Calculated properties

Crystal & Symmetry & Case & experiment & Functional & Remark & Result \\
\hline
Mn-Pt-Pd compound Mn₂PtPd & P4/mmm, no. 123 & - & - & HSE06 & not the ground state & frequency of the lowest Γ-point optical mode (negative values denote imaginary frequencies) 114.0 cm⁻¹ \\
rubidium vanadium fluoride (Rb₂VF₄) & I4/mmm, no. 139 & biaxially strained by -0.5% in the (001) plane & - & r2SCAN+D3(BJ) & - & mean atomic volume 16.7 Å^3/atom \\
Cs2ZnO2 & I4/mmm & - & - & r2SCAN & - & electron effective mass m* 0.52 m0 \\
BeSnPAs & I212121 & - & - & PET-OMAD-S (machine-learned potential) & - & formation energy per atom -0.19 eV per atom \\
zincblende cadmium selenide & - & -1% [110] uniaxial strain & - & mBEEF & - & strain energy per atom 0.643 meV per atom; tension-positive uniaxial stress -0.509 GPa \\
Zn₂PAt & I4̄2d, no. 122 & - & - & HSE06 & - & calculated E_g 2.15 eV \\
Al₂Ga₂N₃P & Cmm2, no. 35 & biaxially strained by +1% in the (001) plane & - & PBEsol & - & frequency of the lowest Γ-point optical mode (negative values denote imaginary frequencies) 147.6 cm⁻¹ \\
NiSrSeO₆ & P312, no. 149 & - & - & LDA & - & formation energy per atom -1.62 eV per atom \\
Mo-Cu compound Mo₄Cu & P1̄, no. 2 & - & - & PET-OMAD-S (machine-learned potential) & - & largest normal-mode wavenumber at the simulation cell's Brillouin-zone center 245.9 cm⁻¹ \\
ordered Ag₂Te₀.₅Se₀.₅ & P4mm, no. 99 & - & - & r2SCAN & - & formation energy per atom -0.09 eV per atom \\
calcium magnesium copper arsenide (Ca₃Mg₂Cu₂As₄) & P3̄m1, no. 164 & in the unit cell of Sr₃Mg₂Cu₂As₄ & - & HSE06 & - & calculated E_g 0.87 eV \\
ordered CaSi₀.₅Ge₀.₅O₃ & Fm3̄m, no. 225 & - & - & r2SCAN+D3(BJ) & doubtful & hole eff. mass (directional harmonic avg.) 0.907 m0 \\
L12 Pt3Pb & Pm-3m & - & volume 16.71 Å³/atom (diffraction) & HISS & - & mean atomic volume 16.8 Å^3/atom \\
BaSr2CaPt & P4/mmm & - & - & MS-PBEl & - & mean atomic volume 44.5 Å^3/atom \\
Rh-Cd-Zn compound RhCd₂Zn₃ & P4/mmm, no. 123 & - & - & rev-vdW-DF2 & - & calculated E_g 0.00 eV \\
Ge₂Si & I4̄m2, no. 119 & - & - & HSE06 & - & calculated E_g 1.04 eV \\
Sr-Au-Ag-Al compound SrAu₂AgAl₂ & C2/m, no. 12 & - & - & r2SCAN & - & unit cell dimension a 7.637 Å; lattice parameter b 4.429 Å; lattice parameter c 7.512 Å; crystallographic density D_x 8.409 g/cm^3; average nearest-neighbor distance ⟨d_NN⟩ 2.746 Å; mean bond length at the Ag site for 12-fold coordination 2.902 Å \\
La-Sc-Ni-Sn compound LaScNi₂Sn₂ & P3̄m1, no. 164 & - & - & HSE06 & - & DOS within ~0.2 eV of E_F 0.316 states/eV per atom; Hill-averaged shear modulus G_H 49.27 GPa; Hill Young's modulus E_H 125.4 GPa; c11 180.3 GPa; c12 82.94 GPa; c13 44.53 GPa \\
TiSi₂C₃ & P3m1, no. 156 & - & - & PBEsol & without LO-TO splitting & highest optical phonon frequency at Γ 871 cm⁻¹ \\
elpasolite-type AlNaCs₂F₆ & - & biaxially strained by -2% in the (001) plane & unstrained AlNaCs2F6 (R-3m): volume 16.46 Å³/atom (diffraction) & r2SCAN & - & mean atomic volume 15.7 Å^3/atom \\
ordered Mg₀.₆Zn₀.₄Te & I4̄m2, no. 119 & - & - & PET-MAD-S 1.6 (machine-learned potential) & - & formation energy per atom -0.88 eV per atom \\
ZnN2F2 & C2/m & at 1 GPa & - & HSE06+D3(BJ) & doubtful; without LO-TO splitting & highest optical phonon frequency at Γ 2487 cm⁻¹ \\
barium lutetium oxide (BaLu₂O₄) & Fd3̄m, no. 227 & - & - & HSE06 & - & calculated min. direct gap 4.926 eV; hole eff. mass (directional harmonic avg.) 1.261 m0; Hill-averaged shear modulus G_H 37.64 GPa; Hill Young's modulus E_H 102.1 GPa; c11 148.1 GPa; c12 103.1 GPa \\
Ag2SrSnCl6 & R3 & - & - & WC & - & mean atomic volume 26.9 Å^3/atom \\